Q: What does DFT (PBEsol) give for the S$_4$SnTi(110) surface [Imma] (film thickness 7.5 Å)?
A: The ionization energy is 6.10 eV.

Q: What does rev-vdW-DF2 give for a sheet of BN [Fmm2] (4 layers)?
A: The ionization energy is 5.87 eV.

Task: estimate the rev-vdW-DF2 result for a two-dimensional structure of alpha-GeSe (2-layer stack).
Answer: ionization energy 4.72 eV
When GeSe (orthorhombic (GeS-type, Pnma)) is measured, the ionisation energy is 5.47 eV (photoemission).

Q: What does HSE06@PBE give for the (010) surface of orthorhombic ZnGeN2 [Pna21] (9.6 Å film)?
A: The ionization energy is 6.97 eV.

Task: estimate the DFT-LDA result for a two-dimensional structure of GeSe$_2$Sn [P2$_1$/m] (2-layer stack).
Answer: ionization energy 5.09 eV

Q: What does DFT (PBE) give for the ClNa(001) surface (film thickness 8.4 Å)?
A: The ionization energy is 6.73 eV.
When ClNa (Fm-3m) is measured, the ionisation energy is 8.54 eV (photoelectric threshold).

Q: What does PBE+D3(BJ) give for a two-dimensional structure of AsAuP$_2$Se$_7$ [C2] (2-layer stack) (remark: doubtful)?
A: The ionization energy is 4.39 eV.

Q: What does DFT (PBE) give for the rutile GeO$_2$(001) surface [P4$_2$/mnm] (film thickness 7.2 Å)?
A: The ionization energy is 6.99 eV.

Q: What does DFT (PBEsol) give for the (001) surface of YNbO4 [P21] (10.6 Å film)?
A: The ionization energy is 3.56 eV.

Q: What does HSE06@PBE give for the beta-Ge$_3$N$_4$(0001) surface (film thickness 7.8 Å)?
A: The ionization energy is 6.79 eV.

Task: estimate the SCAN result for a two-dimensional structure of MoO$_3$-II (1 ML).
Answer: ionization energy 8.89 eV
Measurements on MoO3 (Pnma) find an ionisation energy of 9.5 eV.

Task: estimate the HSE06@PBE result for a two-dimensional structure of In$_2$SSe [P6$_3$mc] (2-layer stack) (remark: doubtful).
Answer: ionization energy 6.48 eV

Q: What does HSE06 hybrid DFT give for a two-dimensional structure of HfSSe [P3m1] (2-layer stack) (remark: doubtful)?
A: The ionization energy is 6.23 eV.

Task: estimate the DFT (PBE) result for the cubic Ag$_2$O(111) surface [Pn$\bar{3}$m] (film thickness 11.1 Å).
Answer: ionization energy 5.07 eV

Q: What does DFT-LDA give for the zinc-blende CdO(110) surface (film thickness 14.2 Å)?
A: The ionization energy is 6.06 eV.

Task: estimate the revPBE+D3(BJ) result for a two-dimensional structure of ε-GaSe (4-layer stack).
Answer: ionization energy 5.10 eV
Measurements on GaSe (P-6m2) find an ionisation energy of 5.4 eV (ultraviolet photoemission in ultrahigh vacuum).